rock-salt manganous oxide [No. 225]
functional: Boltzmann equation in r2SCAN+U
remark: without scattering by spins
κ_lat anisotropy ratio (max/min) at 300 K from BTE calculations using r2SCAN with a Hubbard U correction: 1.00
lattice thermal conductivity along the least conductive direction at 300 K (BTE, r2SCAN+U): 14.41 W/m·K
κl,avg (300 K, phonon BTE, r2SCAN+U): 14.41 W/m·K
r2SCAN+U direction-averaged lattice thermal conductivity κL for 20 nm grains at 300 K: 5.76 W/m·K
observed: thermal conductivity = 11 W/(m K) (298 K)

hexagonal HfSb [No. 194]
functional: DFT (r2SCAN)
formation enthalpy: -0.55 eV per atom

Zn2MnPd2O8 [C2/m]
functional: r2SCAN, with HSE06's ε∞
max. Gamma-point phonon frequency (incl. LO/TO splitting): 710 cm^-1
birefringence in the static limit: 0.23

orthorhombic CaY2O4 [No. 62]
functional: PBE0
static dielectric constant: 23.9

ilmenite cadmium metatitanate [No. 148]
functional: hybrid DFT (HSE06)
calculated min. direct gap: 4.76 eV
observed: CdTiO3 (R-3): band gap = 3.98 eV (film, 125.07 nm, UV-Vis transmission)

orthorhombic YWN2 [No. 62]
functional: Boltzmann equation in r2SCAN+rVV10
remark: without scattering by electrons; metallic, and in good metals electrons carry most of the heat; the lattice part leaves out scattering by electrons, so may be too high
κph anisotropy ratio (max/min, 300 K, r2SCAN-BTE): 2.01
minimum principal component of κph(300 K) from the BTE at the r²SCAN level: 18.70 W/m·K
average κL at 300 K (BTE, r2SCAN): 25.27 W/m·K
orientationally averaged lattice contribution to the thermal conductivity for a crystallite size of 20 nm at 300 K (vdW-corrected r2SCAN): 7.34 W/m·K

triclinic ordered ZrGe0.125Si0.875 [No. 2]
functional: DFT (r2SCAN)
r²SCAN fraction of the positive part of CTE(300 K) compensated by modes with γi < 0: 0.00 %
orientationally averaged coefficient of linear thermal expansion αL at 300 K from fully quasiharmonic r²SCAN calculations: 7.9 ×10⁻⁶ K⁻¹

rhombohedral ZnNiF6 [No. 148]
functional: BSE on r2SCAN
X-ray linear dichroism (XLD) at the fluorine K edge: 0.11 Mb
E_CBM − E_peak for the first F K-edge XANES peak (BSE): 2.9 eV

monoclinic Er2Mn2Si2C [No. 12]
functional: DFT (r2SCAN)
formation enthalpy: -0.67 eV per atom

tetragonal Ag2CdSiTe4 [No. 121]
functional: r2SCAN's bands fitted to HSE06's (with spin-orbit coupling)
electronic band gap used (HSE06 hybrid functional, spin-orbit effects included): 0.86 eV

In2GaAs3 [I-4m2], (001) surface
functional: DFT (r2SCAN)
E_surf: 0.75 J/m²

orthorhombic Al5As3Se3 [No. 25]
functional: r2SCAN+rVV10
magnetic moment: 0.00 μB/atom

LaPtAu2 [C2/c], (11-2) surface
functional: DFT (r2SCAN)
E_surf: 0.93 J/m²

ottemannite ditin trisulfide, (1 0 1) facet
functional: r2SCAN+rVV10
E_surf: 0.29 J/m²

orthorhombic Dy2TeS2 [No. 71], temperature: 300, mass of: S, mass: 79.0
functional: Boltzmann equation in r2SCAN, with S's mass set to 79
r2SCAN Boltzmann-transport lattice thermal conductivity κ_lat at 300 K, averaged over x, y and z, with the mass of one element artificially changed: 3.50 W/m·K
maximum directional κL at 300 K from the r2SCAN phonon Boltzmann transport equation with one element's mass modified: 4.29 W/m·K
minimum over directions of the lattice thermal conductivity κl at 300 K from r2SCAN Boltzmann transport with mass substitution on one element: 2.14 W/m·K
r2SCAN-BTE phonon thermal conductivity anisotropy factor (highest/lowest direction) at 300 K after changing the atomic mass of one element: 2.00
κ_lat (avg., isotopically pure, 300 K, r2SCAN-BTE, mass of one element modified): 3.53 W/m·K
mean fractional linewidth ⟨Γ/ω⟩ at T = 300 K from the phonon BTE (r2SCAN, one element assigned a different mass): 3.41 %

Li2ZnGeO4 [Pc]
functional: hybrid DFT (HSE06)
calculated min. direct gap: 5.10 eV
calculated fundamental gap including spin–orbit effects: 5.09 eV
density: 4.12 g/cm3
energy above the convex hull of competing phases: -36 meV atom⁻¹

hexagonal ZnMoN2 [No. 186]
functional: DFT (r2SCAN)
shear modulus μ: 125 GPa
modulus of elasticity in tension: 323 GPa

orthorhombic Y2GaS [No. 63]
functional: r2SCAN+rVV10
thermal-conductivity-weighted median phonon mean free path at 300 K from r2SCAN BTE calculations: 47.6 nm
τ_4ph⁻¹/τ_tot⁻¹ for heat-carrying modes (r2SCAN-BTE, T = 300 K): 12.5 %

hexagonal Mn5Ge3 [No. 193]
functional: Meep, on r2SCAN+rVV10
photomask dense-line image contrast: 96.0 %
mask-induced best-focus difference between two pitches: 5.9 nm

tetragonal Sr3Ga2O6 [No. 139]
functional: hybrid DFT (HSE06)
magnetic moment: 0.00 μB/atom

monoclinic La3BiS6 [No. 11], temperature: 300
functional: Boltzmann equation in r2SCAN
average κL at 300 K (BTE, r2SCAN): 1.08 W/m·K
minimum principal component of κph(300 K) from the BTE at the r²SCAN level: 0.80 W/m·K
κph anisotropy ratio (max/min, 300 K, r2SCAN-BTE): 1.92
mean relative phonon linewidth at 300 K (BTE, r2SCAN): 5.00 %
coherence fraction κC/(κP + κC) at 300 K from r2SCAN BTE calculations: 26.62 %

orthorhombic Pb3GeO8 [No. 71], (0 1 0) facet
functional: DFT (r2SCAN)
work function φ: 7.50 eV

hexagonal Ca(OH)Cl (calcium hydroxide chloride) [No. 186], (10-10) facet
functional: r2SCAN+rVV10
VBM depth below vacuum: 6.93 eV

Lu2Te3 [Fddd]
functional: r2SCAN, without spin-orbit coupling, over all directions
electron effective mass m*: 0.33 m_e

trigonal Mn2Fe3Al4 [No. 164]
functional: DFT (r2SCAN)
formation enthalpy: -0.23 eV per atom

α-antimony sesquioxide, (3 3 1) facet
functional: DFT (r2SCAN)
E_surf: 0.11 J/m²

orthorhombic zinc germanium dinitride [No. 33]
functional: G0W0 from r2SCAN
calculated difference between the direct and fundamental G0W0 band gaps without excitonic effects: 0.00 eV

trigonal CaAs2O6 [No. 162]
functional: evGW0
calculated band gap: 6.94 eV

orthorhombic TlVO3 (thallium(I) metavanadate) [No. 57]
functional: DFT (r2SCAN)
magnetic moment: 0.00 μB/atom

tetragonal BaOsSi [No. 129], wavelength: 633, thickness: 10
functional: DFT (PBEsol)
CIELAB b*: -8
C*ab: 8
solar absorptance of a flat surface: 56 %
T_vis (daylight, 10 nm thick film): 41 %
width of the photon-energy range with indefinite permittivity: 0.00 eV
polarization contrast in reflectance at 633 nm: 3 points

monoclinic Cu2HgGeTe2S2 [No. 5], temperature: 300
functional: hybrid DFT (HSE06)
component of the lattice thermal conductivity tensor along c at 300 K (DFT-HSE06, BTE): 1.81 W/m·K

orthorhombic Ni3GeS [No. 26]
functional: r2SCAN+rVV10
magnetic moment: 0.00 μB/atom